Simulation summary

According to HSE06, an In-for-Mg substitution (In_Mg) (site 1 of 2) in Mg2PbMnO6 (R3) (1 in every 8 substituted) has a calculated width of the largest electronic gap close to EF of 2.099 eV, a calculated energy separation between the highest filled and lowest empty states of 0.000 eV and a largest atomic spin magnetic moment of 3.162 Bohr magnetons.
According to HSE06+D3(BJ), a neutral I antisite on the S site (I_S) (site 1 of 2) in ZrS2I2 (C2/m) (30-atom simulation cell) has a calculated width of the largest electronic gap close to EF of 1.427 eV, a calculated energy separation between the highest filled and lowest empty states of 1.427 eV, a total magnetic moment per cell of 1 Bohr magnetons and a largest atomic spin magnetic moment of 0.380 Bohr magnetons.
At the HSE06 level, Rb2KTlBr4 (P2/m) shows a calculated width of the largest electronic gap close to EF of 4.662 eV and a calculated energy separation between the highest filled and lowest empty states of 4.662 eV.
At the HSE06 level, Ga substituting for Zn (site 2 of 3) in MgZnSe2 (P1) (1 in 6) (remark: doubtful: a missing or small moment may come from starting with too little spin, or none) shows a calculated width of the largest electronic gap close to EF of 2.047 eV, a calculated energy separation between the highest filled and lowest empty states of 0.000 eV, a total magnetic moment per cell of 0.000 Bohr magnetons and a largest atomic spin magnetic moment of 0.000 Bohr magnetons.
According to HSE06, SnGe3Se3Te (R3m) has a calculated width of the largest electronic gap close to EF of 0.479 eV and a calculated energy separation between the highest filled and lowest empty states of 0.479 eV.
According to HSE06+D3(BJ), a Bi-for-Se substitution (Bi_Se) (site 1 of 3) in Hf3Sn2S7Se3 (P3m1) (1 in every 9 substituted) (remark: doubtful: the cell isn't fully relaxed) has a calculated width of the largest electronic gap close to EF of 0.345 eV and a calculated energy separation between the highest filled and lowest empty states of 0.000 eV.
At the HSE06 level, La2Zr2O5Te2 (I4/mmm) shows a calculated width of the largest electronic gap close to EF of 1.854 eV and a calculated energy separation between the highest filled and lowest empty states of 1.854 eV.
At the HSE06 level, a neutral vacant Sb site (Va_Sb) in a sheet of SbAsO3 (30-atom simulation cell) shows a calculated width of the largest electronic gap close to EF of 2.835 eV, a calculated energy separation between the highest filled and lowest empty states of 1.910 eV, a total magnetic moment per cell of 1 Bohr magnetons and a largest atomic spin magnetic moment of 0.229 Bohr magnetons.
According to DD-RSH-CAM, Cu2Al2SSe3 (C2) has a calculated width of the largest electronic gap close to EF of 3.135 eV and a calculated energy separation between the highest filled and lowest empty states of 3.135 eV.
According to HSE06, RbAg3Se2 (P-3m1) has a calculated width of the largest electronic gap close to EF of 2.570 eV and a calculated energy separation between the highest filled and lowest empty states of 2.570 eV.
According to r²SCAN+D3(BJ), Cu3Nb2O8 (P-1) (remark: not the ground state) has a calculated width of the largest electronic gap close to EF of 1.107 eV and a calculated energy separation between the highest filled and lowest empty states of 0.698 eV. In experiments on Cu3Nb2O8 (P-1), the band gap is 2.5 eV (film, 145 nm, 295 K, UV-vis absorption edge).
According to DD-PBE0, In5Al3P7As (R3m) has a calculated width of the largest electronic gap close to EF of 1.279 eV and a calculated energy separation between the highest filled and lowest empty states of 1.279 eV.
At the OFR2 level, Ag2SiSeTe2 (Cm) shows a calculated width of the largest electronic gap close to EF of 0.404 eV and a calculated energy separation between the highest filled and lowest empty states of 0.404 eV.
According to PBEsol, As substituting for Te in Cs6OTe2 (Fm-3m) (12.5% As) has a calculated width of the largest electronic gap close to EF of 1.129 eV and a calculated energy separation between the highest filled and lowest empty states of 0.000 eV.
At the optPBE-vdW level, Cs3PdH5 (P4/mbm) shows a calculated width of the largest electronic gap close to EF of 2.231 eV and a calculated energy separation between the highest filled and lowest empty states of 2.231 eV.
According to PBEsol, a neutral Rb-on-Au antisite in Rb3K2AuBi2 (R-3m) (32-atom cell) has a calculated width of the largest electronic gap close to EF of 0.254 eV and a calculated energy separation between the highest filled and lowest empty states of 0.254 eV.